BaSrZr2O6 (space group I-42m) | WC | electron effective mass: 0.71 electron masses
ZrSiC2 (space group P3m1), P3m1 order with 38% unlike pairs | PBE (remark: doubtful: the gap is so narrow that the bands may be inverted) | electron effective mass: 0.80 electron masses
ordered Al0.5Ga0.5P0.75As0.25 (space group Pm), at 1 gigapascals | PBEsol (remark: doubtful) | electron effective mass: 0.30 electron masses
ordered W0.75Mo0.25S2 (space group P-6m2), at 6 gigapascals | GFN1-xTB (tight binding) | electron effective mass: 1.18 electron masses
ordered Zr0.5Ti0.5O2 (space group Pc), uniaxial strain ∥ [100]: +1.5%, transverse dimensions constant | PBE (remark: doubtful) | electron effective mass: 2.24 electron masses
lanthanum silver hafnium oxide LaAgHf2O6 (space group P4/mmm) | SCAN | electron effective mass: 0.47 electron masses
ordered In0.5Al0.5Sb (space group P3m1), -1% (0001) biaxial strain | WC | electron effective mass: 0.04 electron masses
Na2PdC2 (space group P-3m1), +2% biaxial strain in the (0001) plane | PBEsol | electron effective mass: 0.21 electron masses
2H-lead(II) iodide, -3.6% (0001) biaxial strain | PBE+D3(BJ) | electron effective mass: 0.30 electron masses
ordered GeSe0.5Te0.5, nanosheet, uniaxially strained in-plane by -1%, normal to a shortest lattice vector | rev-vdW-DF2 (remark: doubtful) | electron effective mass: 0.16 electron masses
zinc-blende cadmium telluride | PBE | electron effective mass: 0.07 electron masses; vs experimental value: electron mass = 0.11 m_e (298 K)
ordered W0.25Mo0.75STe (space group Pm), -3% (001) biaxial strain | MS2 (remark: doubtful) | electron effective mass: 0.52 electron masses
lanthanum niobate (space group Pmc2_1) | PBE (remark: doubtful) | electron effective mass: 4.21 electron masses
tantalum(V) nitride (space group Imm2), -3% (001) biaxial strain | GLLB-SC | electron effective mass: 1.11 electron masses
HfSnSSe3 (space group P3m1) | PBE+D3(BJ) | electron effective mass: 0.39 electron masses
Si2CN4 (space group Aea2), +2% biaxial strain in the (001) plane, other dimensions held | GFN1-xTB (tight binding) | electron effective mass: 1.51 electron masses
Zn3STe2 (space group C222), -2.4% (001) biaxial strain | PBEsol | electron effective mass: 0.11 electron masses
3R-molybdenum diselenide (space group R3m), +1.5% (0001) biaxial strain | r²SCAN+rVV10 | electron effective mass: 0.70 electron masses; vs experimental value: MoSe2 (1H monolayer, P63/mmc): electron mass = 0.8 m_e (monolayer, temperature dependence of Shubnikov-de Haas oscillation amplitude)
LiNbO3-type zinc metatitanate | PBE (remark: doubtful) | electron effective mass: 2.06 electron masses
BaSe2 (space group I4/mmm) | PBE+D3 | electron effective mass: 0.76 electron masses
ordered ZnS0.1Se0.8Te0.1 (space group Cm), -3% (001) biaxial strain | TPSS | electron effective mass: 0.12 electron masses
germanium monoxide (space group Cmce) | optB88-vdW | electron effective mass: 0.40 electron masses
HfZr3O8 (space group Pmmm), at 3 GPa | PBE | electron effective mass: 0.83 electron masses
ordered Sn0.125Ge0.875Te (space group Cm) | optB88-vdW | electron effective mass: 0.31 electron masses